Simulation summary

Task: estimate the DFT-PBEsol result for LaBiTi2O6 (space group P4/mmm) (at 8 GPa).
Answer: volume 11.6 Å^3/atom

Task: estimate the DFT-PBEsol result for ordered Ta0.25Nb0.75S2 (space group No. 65).
Answer: volume 19.8 Å^3/atom

Task: estimate the DFT-PBEsol result for Pb8S3Se5 (space group Pmmm).
Answer: volume 27.4 Å^3/atom

Q: What does DFT-PBE give for Si (space group Ia-3) (-1% biaxial strain in the (001) plane)?
A: The volume is 18.2 Å^3/atom.
Experimentally, unstrained Si (Ia-3) has a volume of 18.26 Å³/atom (diffraction).

Q: What does PET-OMat-S (machine-learned potential) give for monoclinic CoGe (ε_biax = -0.8% in the (001) plane)?
A: The volume is 13.3 Å^3/atom.

Q: What does DFT-PBE give for Zn2TlNaF6 (space group No. 25) (at p = 7.5 GPa)?
A: The volume is 12.9 Å^3/atom.

Task: estimate the SevenNet-l3i5 (machine-learned potential) result for Nb4Hf3C3N4 (space group No. 8) (uniaxial strain ε = +0.5% along [010]).
Answer: volume 11.6 Å^3/atom

Q: What does DFT-PBEsol give for ordered In0.25Al0.75P0.5As0.5 (space group No. 160) (at p = 1 GPa)?
A: The volume is 22.6 Å^3/atom.

Q: What does DFT (LDA) give for β-Ti?
A: The volume is 15.8 Å^3/atom.
Measurements on it find a volume of 17.68 Å³/atom (298 K, diffraction).

Q: What does DFT-PBEsol give for AlGa2As2Sb (space group No. 44) (uniaxial strain ε = -2.25% along [100])?
A: The volume is 24.4 Å^3/atom.

Q: What does optB86b-vdW give for ordered Zr0.5Ti0.5C (space group No. 166)?
A: The volume is 11.5 Å^3/atom.

Q: What does DFT-PBE give for YScLa2O6 (space group No. 14)?
A: The volume is 14.6 Å^3/atom.